Simulation summary

Formula, Space group, experiment, Theory, Remark, Result
tetragonal CrSnAsO6, "P42nm, no. 102", -, HSE06, -, largest sphere-integrated Cr moment magnitude 2.45 μB
Li4VBr6F, Cm, -, HSE06, -, largest sphere-integrated V moment magnitude 1.83 μB
Li2CdMoF8, C2/m, -, HSE06, -, largest sphere-integrated Mo moment magnitude 1.08 μB
monoclinic LiCe2O2S2, "C2/m, no. 12", -, HSE06, -, largest sphere-integrated Ce moment magnitude 0.49 μB
triclinic Cu3Cr2O8, "P-1, no. 2", -, HSE06, -, largest sphere-integrated Cu moment magnitude 0.75 μB; largest sphere-integrated Cr moment magnitude 0.73 μB; largest sphere-integrated O moment magnitude 0.11 μB
trigonal Cs3NaCr2Cl9, "P-3m1, no. 164", -, HSE06, -, largest sphere-integrated Cr moment magnitude 3.14 μB
triclinic KZnPd2F8, "P-1, no. 2", -, HSE06, -, largest sphere-integrated Pd moment magnitude 0.32 μB
rhombohedral Ni2CoPdTe6, "R3, no. 146", -, HSE06, -, largest sphere-integrated Co moment magnitude 1.36 μB; largest sphere-integrated Ni moment magnitude 1.00 μB
NaMnO2, Pmmn, NaMnO2 (C2/m): ordered moment 2.92 μB (for Mn), HSE06, -, largest sphere-integrated Mn moment magnitude 3.31 μB
monoclinic Ba2VOF6, "Cc, no. 9", -, HSE06, -, largest sphere-integrated V moment magnitude 0.74 μB
triclinic RbCaFe2Br8, "P-1, no. 2", -, HSE06, -, largest sphere-integrated Fe moment magnitude 3.91 μB; largest sphere-integrated Br moment magnitude 0.17 μB
trigonal AgIrTeO6, "P-31c, no. 163", -, HSE06, -, largest sphere-integrated Ir moment magnitude 0.82 μB; largest sphere-integrated O moment magnitude 0.10 μB
tetragonal Cs2VCl4, "I4/mmm, no. 139", -, HSE06, -, largest sphere-integrated V moment magnitude 2.52 μB
triclinic MgMn5Ti(PO4)6, "P1, no. 1", -, HSE06, -, largest sphere-integrated Mn moment magnitude 4.25 μB
triclinic Pr6CoBr10, "P-1, no. 2", -, HSE06, 4f moments left out, largest sphere-integrated Co moment magnitude 1.58 μB; largest sphere-integrated Pr moment magnitude 0.13 μB
trigonal KHgRuCl6, "P312, no. 149", -, HSE06, -, largest sphere-integrated Ru moment magnitude 0.76 μB
KFe2VCl8, P-1, -, HSE06, -, largest sphere-integrated Fe moment magnitude 3.46 μB; largest sphere-integrated V moment magnitude 1.73 μB
Cs3WF8, I-42m, -, HSE06, -, largest sphere-integrated W moment magnitude 0.51 μB
triclinic Cu3O2Cl2, "P-1, no. 2", -, HSE06, -, largest sphere-integrated Cu moment magnitude 0.70 μB
orthorhombic LuVO3, "Pnma, no. 62", "ordered moment 1.18 μB (distorted perovskite, for V, 4.2 K, neutron diffraction)", HSE06, -, largest sphere-integrated V moment magnitude 1.52 μB
monoclinic InIr2O6, "P21/m, no. 11", -, HSE06, -, largest sphere-integrated Ir moment magnitude 0.22 μB; largest sphere-integrated O moment magnitude 0.12 μB
EuMo(PO4)2, P-1, -, HSE06, -, largest sphere-integrated Eu moment magnitude 6.32 μB; largest sphere-integrated Mo moment magnitude 1.45 μB
Fe3Al5O12, C2/m, -, HSE06, -, largest sphere-integrated Fe moment magnitude 3.81 μB; largest sphere-integrated O moment magnitude 0.24 μB
K2NaMoO4, I-4, -, HSE06, -, largest sphere-integrated Mo moment magnitude 0.39 μB
tetragonal CrSnMoO6, "P42nm, no. 102", -, HSE06, -, largest sphere-integrated Cr moment magnitude 2.47 μB; largest sphere-integrated Mo moment magnitude 0.58 μB
monoclinic NiSn(PO4)2, "P21/m, no. 11", -, HSE06, -, largest sphere-integrated Ni moment magnitude 1.73 μB
monoclinic GaVI4, "P2/m, no. 10", -, HSE06, -, largest sphere-integrated V moment magnitude 2.61 μB; largest sphere-integrated Ga moment magnitude 0.28 μB; largest sphere-integrated I moment magnitude 0.12 μB
monoclinic Sr2MgReO6, "C2/m, no. 12", -, HSE06, -, largest sphere-integrated Re moment magnitude 0.45 μB
rhombohedral Na2CdNiCl6, "R3, no. 146", -, HSE06, -, largest sphere-integrated Ni moment magnitude 1.71 μB
tetragonal AgIr2F11, "I4/mcm, no. 140", -, HSE06, -, largest sphere-integrated Ir moment magnitude 0.92 μB; largest sphere-integrated F moment magnitude 0.11 μB
SrAgGe2O6, C2/c, -, HSE06, -, largest sphere-integrated Ag moment magnitude 0.47 μB; largest sphere-integrated O moment magnitude 0.12 μB
triclinic Fe2Ti3Sb(PO4)6, "P1, no. 1", -, HSE06, -, largest sphere-integrated Fe moment magnitude 3.56 μB; largest sphere-integrated Ti moment magnitude 0.72 μB